Q: What does MACE-MPA-0 (machine-learned potential) give for monoclinic GeNiPtSi in Pm?
A: The modulus of rigidity (Hill average) is 59.45 GPa and the VRH Young's modulus is 157.7 GPa.

Q: What does MACE-MPA-0 (machine-learned potential) give for orthorhombic C6Ta5Ti in Cmmm?
A: The modulus of rigidity (Hill average) is 219.9 GPa and the VRH Young's modulus is 547.9 GPa.
In the lab, C6Ta5Ti (alloy, Fm-3m) shows a Young's modulus of 544 GPa.

Q: What does LDA give for MnSe in I-4m2 (-1% biaxial strain in the (110) plane)?
A: The maximum zone-centre vibrational frequency of the computational cell is 250.3 cm-1, the maximum site-projected spin moment is 3.707 Bohr magnetons, the elastic strain energy is 0.497 meV atom⁻¹ and the average in-plane stress (tensile positive) is -0.331 GPa.

Task: estimate the LDA result for trigonal As2GaIn2Sb in P3m1.
Answer: formation energy per atom -0.16 eV atom⁻¹

Task: estimate the PBE+D3(BJ) result for hexagonal MoNbSe4 in P-6m2.
Answer: DOS near E_F (about ±0.2 eV) 0.466 states/eV per atom, free-carrier plasma energy averaged over all directions 2.058 eV, ħω_p,ab 2.456 eV, ħω_p,c 0.801 eV, (ρλ)_avg over directions 30.48 10⁻¹⁶ Ω m² and ρλ figure of merit for basal-plane transport 21.55 10⁻¹⁶ Ω m²

Task: estimate the PBE+D3(BJ) result for tetragonal FeS in P4/nmm ((001)-plane biaxial strain: +1.6%, cell clamped out of plane).
Answer: lowest zone-centre optic mode frequency (negative when imaginary) 249.0 cm-1

Q: What does rev-vdW-DF2 give for monoclinic F2OSn2 in C2/m (biaxial ε_∥ = +1.6%, (100) plane)?
A: The theoretical band gap is 2.50 eV.

Q: What does PET-MAD-S 1.6 (machine-learned potential) give for cubic AsB in F-43m (at 3 GPa)?
A: The mean atomic volume is 13.4 Å3/atom.
In the lab, AsB (F-43m) at ambient pressure shows a volume of 13.63 Å³/atom (diffraction).

Task: estimate the PBEsol result for trigonal ordered Cd0.2Hg0.8S in P3m1.
Answer: crystallographic density D_x 7.029 g/cm³, average nearest-neighbour interatomic distance 2.543 Å, a-axis length 4.160 Å, unit-cell edge length c 33.89 Å and Hg-site bond length averaged over the 4 nearest neighbours 2.549 Å

Task: estimate the PBEsol result for Zr2CN in P4/mmm (on the lattice of Nb2CN).
Answer: average nearest-neighbour interatomic distance 2.205 Å and Zr-site bond length averaged over the 6 nearest neighbours 2.206 Å

Q: What does optB88-vdW give for Ti3HfCN3 in R3m (+2% biaxial strain in the (0001) plane, other dimensions held)?
A: The DOS near E_F (about ±0.2 eV) is 0.378 states/eV per atom, the elastic strain energy is 15.94 meV atom⁻¹ and the average in-plane stress (tensile positive) is 11.93 GPa.

Task: estimate the PBE result for α-HNaO (remark: without LO-TO splitting).
Answer: highest phonon wavenumber at q = 0 (without LO–TO splitting) 3717 cm-1

Q: What does PBEsol give for Li3Co2VO6 in C2/m (-1% uniaxial strain along [010])?
A: The net magnetization is 0.17 Bohr magnetons per atom.

Q: What does PBE give for orthorhombic HfO5Se in Pnma?
A: The crystallographic density D_x is 4.526 g/cm³, the average nearest-neighbour interatomic distance is 1.730 Å, the a-axis length is 12.11 Å, the unit-cell parameter b is 5.699 Å, the unit-cell edge length c is 7.175 Å and the Hf-site bond length averaged over the 6 nearest neighbours is 2.099 Å.

Q: What does PBE give for tetragonal Al2LuO6Y in I-42m?
A: The mean atomic volume is 10.2 Å3/atom.

Q: What does PBE give for Al5N2PAs2 in R3m (-0.8% uniaxial strain along [0001])?
A: The elastic strain energy is 0.590 meV atom⁻¹ and the axial stress under uniaxial loading (tensile positive) is -1.374 GPa.